Within GGA-PBEsol, the silver zinc fluoride Ag3Zn2F7 [No. 139] (external pressure of 8 GPa) is found to have a theoretical band gap of 0.9 eV.
ordered Zn0.6Hg0.4S0.2Te0.8 [No. 160] was studied in AM05, where its theoretical band gap equals 0.0 eV.
Within HSE06, beta-MoSi2 (under uniaxial strain of -1.5% in the [0001] direction) is found to have a theoretical band gap of 0.5 eV.
Within LAK, ordered PbCd0.5Zn0.5Se2 [No. 6] (external pressure of 0.5 GPa) is found to have a theoretical band gap of 1.4 eV.
the aluminum tantalum selenide AlTaSe4 [No. 10] was studied in HSE06+D3(BJ), where its theoretical band gap equals 0.0 eV.
TiZrHfSiS8 [No. 82] was studied in HSE06, where its theoretical band gap equals 1.3 eV.
Within WC, intermetallic Ti2WAl3 [No. 65] is found to have a theoretical band gap of 0.0 eV.
Within LDA, Ir3Pt2Ag [Cm] is found to have a theoretical band gap of 0.0 eV.
ordered In0.25Al0.125Ga0.625P0.75As0.25 [No. 6] was studied in r²SCAN, where its theoretical band gap equals 1.3 eV.
cubic TaPb2ScO6 (external pressure of 6 GPa) was studied in mBJ+SOC, where its theoretical band gap equals 3.4 eV.
Within rev-vdW-DF2, LaPdAl [P-6m2] is found to have a theoretical band gap of 0.0 eV.
Within HSE06+D3(BJ), C18H14O2S2 [No. 2] (external pressure of 2 GPa) is found to have a theoretical band gap of 1.3 eV.
ordered Ga0.5In0.5P0.5As0.5 [No. 25] was studied in QSGW, where its theoretical band gap equals 1.5 eV.
Within rev-vdW-DF2, Ti2SnS3Se3 [P3m1] (-1% uniaxial strain along [1-100]) is found to have a theoretical band gap of 0.0 eV.
Within PBEsol+DMFT, ordered Hf0.5Zr0.5Fe2 [No. 164] is found to have a theoretical band gap of 0.0 eV.
C6H6O7 [No. 19] (external pressure of 0.5 GPa) was studied in GW (G₀W₀@r²SCAN), where its theoretical band gap equals 8.0 eV.
ordered Mg0.75Cd0.25F2 [No. 65] was studied in r²SCAN, where its theoretical band gap equals 5.7 eV.
ordered NiWSi1.5Ge0.5 [No. 99] was studied in LDA (VWN), where its theoretical band gap equals 0.0 eV.
C52H46O4 [No. 2] (external pressure of 3 GPa) was studied in HSE06+D3(BJ), where its theoretical band gap equals 2.5 eV.
Within HSE06+D3, CF4 phase II (external pressure of 1 GPa) (remark: doubtful: the pseudopotential, basis or grid may have caused an error) is found to have a theoretical band gap of 12.1 eV.
Within r²SCAN0, 2H-CuGaO2 [P63/mmc] (+2% uniaxial strain along [0001], other dimensions held) is found to have a theoretical band gap of 3.3 eV. In experiments on unstrained CuGaO2 (Pna21), the band gap is 1.47 eV (powder, diffuse reflectance absorption edge).
Within HSE06+D3(BJ), C6H5NS3 [No. 11] (external pressure of 1 GPa) is found to have a theoretical band gap of 1.8 eV.
Within HSE06, intermetallic Mg5Ni6Al [No. 71] is found to have a theoretical band gap of 0.0 eV.
Al3B3N3SbP2 [P31m] (+1.5% biaxial strain in the (0001) plane, other dimensions held) was studied in GW (G₀W₀@HSE06), where its theoretical band gap equals 1.7 eV.